Computed values

SiS2 in I-42d, at 6 GPa
functional: TASK
electron effective mass: 0.41 m0

AcOH in R-3m, rhombohedral
functional: GAM
Hill shear modulus: 38.11 GPa
VRH Young's modulus: 96.77 GPa
second-order elastic constant C11: 135.7 GPa
second-order elastic constant C12: 52.81 GPa
second-order elastic constant C13: 37.80 GPa

Hf3Zr3PtSb2 in P-62m, hexagonal
functional: MS0
cell volume per atom: 21 A^3/atom

Cs2CeBr6 in P-3m1, trigonal
functional: r2SCAN+rVV10
calculated Eg^dir: 1.491 eV

NbVBr6 in Fm-3m, cubic
functional: r²SCAN
average DOS within approximately ±0.2 eV of the Fermi level: 0.554 states/eV per atom
spin polarization near the Fermi level: -99.28 %
largest single-site spin moment (m_max): 2.578 μ_B

L12 TiCo3 in Pm-3m, +1.5% uniaxial strain along [111]
functional: GGA-PBEsol
lattice parameter a: 3.560 Å
ρ: 8.273 g/cm³
avg. NN distance rNN: 2.503 Å
shortest center-to-vertex distance in the Ti coordination polyhedron: 2.503 Å
longest Ti–neighbour distance in the first coordination sphere: 2.531 Å
average transverse strain: -0.206 %
experiment: unstrained TiCo3 (cubic, Pm-3m): a = 3.614 Å

Ti3RuCoCu in I4/mmm, tetragonal, -1.5% (001) biaxial strain
functional: r²SCAN
average DOS within approximately ±0.4 eV of the Fermi level: 0.759 states/eV per atom
spin polarization near the Fermi level: 19.49 %
largest single-site spin moment (m_max): 1.356 μ_B
strain energy: 4.596 meV atom⁻¹
average in-plane normal stress (+ tensile, − compressive): -3.403 GPa

ordered CGe0.5Si0.5 in R3m, rhombohedral, under 2 GPa pressure
functional: GFN1-xTB (tight binding)
average DOS within approximately ±0.2 eV of the Fermi level: 0.303 states/eV per atom

TaSiC2 in P3m1, trigonal, +1.6% (0001) biaxial strain
functional: MS2
average DOS within approximately ±0.4 eV of the Fermi level: 0.313 states/eV per atom

Fe2CrCSn in P4/mmm, +2% biaxial strain in the (001) plane
functional: GGA-PBEsol
average DOS within approximately ±0.2 eV of the Fermi level: 0.773 states/eV per atom
spin polarization near the Fermi level: -26.58 %
largest single-site spin moment (m_max): 1.440 μ_B
M_orb for the most magnetic atomic species: 0.025 μ_B
strain energy: 8.316 meV atom⁻¹
average in-plane normal stress (+ tensile, − compressive): 6.813 GPa

ordered GeSe0.5Te0.5 in Pmn21, orthorhombic
functional: r2SCAN+rVV10
cell volume per atom: 26 A^3/atom

C4H5N2O3P in P21/c, monoclinic, under 4 GPa pressure
functional: HSE06+D3(BJ)
calculated Eg^dir: 3.844 eV

rock-salt HfN in Fm-3m, +2.4% uniaxial strain along [111], other dimensions held
functional: GGA-PBEsol
average DOS within approximately ±0.2 eV of the Fermi level: 0.309 states/eV per atom
mean Fermi velocity ⟨vF⟩: 10.53 10⁵ m/s
strain energy: 8.484 meV atom⁻¹
longitudinal stress in uniaxial tension (+) or compression (−): 10.36 GPa

platinum sesquisulfide in R-3m, rhombohedral, under 4.5 GPa pressure
functional: N12
average DOS within approximately ±0.2 eV of the Fermi level: 0.238 states/eV per atom

RuGe in P6/mmm, on the lattice of FeGe
functional: PBEsol+DMFT
calculated band-gap energy: 0.0 eV
experiment: unstrained RuGe (B20 cubic, P213): band gap 0.15 eV (ceramic, electrical resistivity)

InGa3Al4N8 in P3m1, +0.75% uniaxial strain along [0001]
functional: GGA-PBEsol
cell volume per atom: 11 A^3/atom